First-principles data

We ran r2SCAN meta-GGA on kesterite Cu2ZnSiTe4 and found that its volume is 26.6 Å³ per atom. We ran r²SCAN+rVV10 on LiSi2N3 (Cmc21, No. 36) and found that its volume is 9.6 Å³ per atom. Experiment gives CsVOF3 (Pbam) a volume of 17.16 Å³/atom (150 K, diffraction). When CsVOF3 (Pbam, No. 55) is calculated with r2SCAN meta-GGA, the volume is 17.2 Å³ per atom. When telluronevskite (Bi3TeSe2) (P-3m1) is calculated with rev-vdW-DF2, the volume is 31.6 Å³ per atom. We ran r2SCAN meta-GGA on ScAu15 (Im-3m, No. 229) and found that its volume is 17.6 Å³ per atom. We ran r2SCAN meta-GGA on Ag2HgGeTeSe3 (Cm) and found that its volume is 27.8 Å³ per atom. When ScZr3N4 (C2/m) is calculated with r2SCAN meta-GGA, the volume is 11.9 Å³ per atom. When Mg7In5 (P4/mmm) is calculated with r2SCAN meta-GGA, the volume is 22.6 Å³ per atom. When BaGe2 (I41/amd) is measured, the volume is 27.93 Å³/atom (diffraction). When orthorhombic barium digermanide is calculated with HSEsol, the volume is 29.3 Å³ per atom. We ran r2SCAN meta-GGA on ZrMn2 (P63/mmc, No. 194) and found that its volume is 16.6 Å³ per atom. When V5Ga2C3 (R-3m, No. 166) is calculated with r2SCAN meta-GGA, the volume is 11.2 Å³ per atom. When KGe2N3 (Cmc21, No. 36) is calculated with r²SCAN+rVV10, the volume is 13.0 Å³ per atom. Experimentally, HgSe (F-43m) has a volume of 28.07 Å³/atom (diffraction). We ran r²SCAN+rVV10 on zinc-blende mercury selenide (F-43m, No. 216) and found that its volume is 29.0 Å³ per atom. When LaMoO3 (Pnma, No. 62) is calculated with HSE06 hybrid DFT, the volume is 13.1 Å³ per atom. When TaAlB (Cmcm, No. 63) is calculated with r2SCAN meta-GGA, the volume is 12.4 Å³ per atom. We ran r2SCAN meta-GGA on BaAgSeF (P4/nmm, No. 129) and found that its volume is 22.5 Å³ per atom. When Os2Sn3 (P-4c2, No. 116) is calculated with HSE06 hybrid DFT, the volume is 19.1 Å³ per atom. We ran r²SCAN+rVV10 on defect chalcopyrite mercury gallium selenide (I-4, No. 82) and found that its volume is 25.5 Å³ per atom. We ran r2SCAN meta-GGA on Cd3BeS4 (I-42m) and found that its volume is 22.1 Å³ per atom. We ran r2SCAN meta-GGA on MgAlH5 (C2221, No. 20) and found that its volume is 8.9 Å³ per atom. When CsSnSbTe3 (P21/m, No. 11) is calculated with r²SCAN+rVV10, the volume is 39.8 Å³ per atom. When AlHfN2 (P4/mmm) is calculated with r2SCAN meta-GGA, the volume is 10.4 Å³ per atom. We ran r²SCAN+U on Cu3Co3Te2O12 (I213, No. 199) and found that its volume is 11.0 Å³ per atom. We ran r²SCAN+rVV10 on HfTe4 (P4/mcc, No. 124) and found that its volume is 31.3 Å³ per atom.